| Compound | Space group | System | Method | Remark | Result | measured |
|---|---|---|---|---|---|---|
| Co7 Mn1 | Cmm2 | - | PET-OMat-S (machine-learned potential) | - | enthalpy of formation 0.0 eV per atom | - |
| zirconium mononitride (ZrN) | P6₃/mmc | uniaxially strained by -1% along [0001] | DFT (PBEsol) | - | strain averaged over the two transverse directions 0.195 % | - |
| VSSe | P3m1 | +1.6% biaxial strain in the (0001) plane | DFT-LDA | - | total magnetic moment per atom 0.0 μB/atom | - |
| Ti3MoSi4 | Pm | - | PET-OMAD-S (machine-learned potential) | - | enthalpy of formation -0.7 eV per atom | - |
| TaNO | C2/m | +1.6% uniaxial strain along [001] | DFT (PBEsol) | doubtful | directionally averaged hole effective mass (harmonic mean) 1.077 mₑ | - |
| rocksalt lead(II) telluride | - | - | DFT-LDA | - | mean atomic volume 33 Å³/atom | volume = 33.90 Å³/atom (diffraction) |
| In2 V1 Zr2 | P4/mbm | - | DFT (PBE) | - | maximum atom-resolved spin moment 2.230 μB | - |
| Ge1 O4 Si1 | P2/c | +2% (001) biaxial strain | DFT (PBE) | - | unit-cell edge length a 4.337 Å; lattice parameter b 5.353 Å; c-axis lattice parameter 4.620 Å; ρ 5.101 g/cm3; average nearest-neighbor distance ⟨dNN⟩ 1.805 Å; minimum first-shell distance around Ge 1.871 Å | - |
| As1 Ga3 P2 | P3m1 | - | GW (G0W0 from PBE) | - | calculated band gap Eg 1.8 eV | - |
| Al1 In1 N6 Sc3 Y1 | Pmm2 | uniaxially strained by -0.8% along [100] | DFT (PBEsol) | - | directionally averaged hole effective mass (harmonic mean) 0.589 mₑ; strain energy per atom 0.915 meV atom⁻¹; uniaxial stress (tension positive) -2.989 GPa | - |
| rocksalt niobium mononitride | - | - | DFT (PBE) | - | mean atomic volume 11 Å³/atom | volume = 10.52 Å³/atom (diffraction) |
| PbSiCSn | R3m | - | vdW-DF-cx | doubtful: it includes the strain energy of another functional's geometry | enthalpy of formation 0.2 eV per atom | - |
| Ni2 Sn1 | P6₃/mmc | - | DFT-LDA | - | mean atomic volume 13 Å³/atom | - |
| 1T-NbSe2 | P-3m1 | - | r2SCAN+rVV10 | - | mean atomic volume 22 Å³/atom | NbSe2 (P-6m2): volume = 21.56 Å³/atom (diffraction) |
| tantala (Ta₂O₅) | Cmmm | -3% (001) biaxial strain | DFT (PBE) | doubtful | effective mass of electrons 0.40 mₑ | - |
| Co3 Rh3 Ti2 | P4̄m2 | - | DFT (PBE) | - | mean density of states in a window of roughly ±0.2 eV centred on EF 1.210 states/eV per atom; spin polarization around the Fermi energy -22.96 %; maximum atom-resolved spin moment 0.702 μB | - |